DFT results

Formula & Symmetry & System & experimental value & Method & Result \\
\hline
Pt$_5$Mo & Cmmm, #65 & (010) face, 11.8 Å thick film & - & PBEsol & E$_{vac}$ − E$_F$ 5.3 eV \\
CdRb$_2$Se$_2$O$_6$ & R$\bar{3}$m, #166 & - & a = 5.75, c = 19.669 Å (298 K, diffraction) & HSE06 & cell parameter a 5.782 Å; c 19.90 Å \\
SnZr$_2$La & Cmcm, #63 & (001) face, 8.8 Å thick film & - & LDA & average DOS within approximately ±0.2 eV of the Fermi level 1.405 states/eV per atom \\
Ru6CoRhAl8 & Cmmm & - & - & r2SCAN & crystal density 7.843 g/cm3; ⟨d$_{NN}$⟩ 2.548 Å; cell parameter a 5.919 Å; length of lattice vector b 11.90 Å; c 5.916 Å; mean Co–neighbor distance (8 nearest neighbors) 2.536 Å \\